Simulation summary

Task: estimate the HSEsol result for HfCdCu2Te4 in Pma2.
Answer: formation energy -0.6 eV per atom

Q: What does r²SCAN give for Sn2MgAs2 in R-3m?
A: The volume is 24 Å³ per atom.

Q: What does GGA-PBE give for Ni2Co2LaB4 in P42?
A: The shear modulus is 68 GPa and the Young's modulus is 182 GPa.

Task: estimate the r²SCAN result for FeN in P63mc.
Answer: volume 11 Å³ per atom
When FeN (F-43m) is measured, the volume is 9.99 Å³/atom (diffraction).

Q: What does r²SCAN give for K2CuScF6 in Fm-3m?
A: The density is 3.39 g/cm³, the energy above competing phases is 101 meV/atom and the cohesive energy is 4.63 eV/atom.

Q: What does r2SCAN+rVV10 give for CdP2 in I4122?
A: The calculated band gap is 1.0 eV.
When CdP2 (phase not stated) is measured, the band gap is 2.02 eV.

Q: What does r²SCAN give for LiMgVO4 in Cmcm?
A: The shear modulus is 61 GPa and the Young's modulus is 152 GPa.

Q: What does r2SCAN+U+rVV10 give for FeCsO2 in Pnma?
A: The volume is 19 Å³ per atom.

Q: What does r²SCAN give for CrCo3AgS5 in R3m?
A: The largest atomic moment is 2.74 μB, the magnetisation is 0.00 T and the lead of parallel spins over the best other order is -122.6 meV per magnetic atom.

Task: estimate the GGA-PBE result for Cs2HfTe3 in Imma (no spin).
Answer: formation energy -1.0 eV per atom

Q: What does r2SCAN+rVV10 give for ordered Rb0.5Li0.5Br in Cmcm?
A: The volume is 31 Å³ per atom.
Experimentally, it has a volume of 31.56 Å³/atom (diffraction).

Task: estimate the r2SCAN+U result for MnCoZnO3 in Cc.
Answer: volume 12 Å³ per atom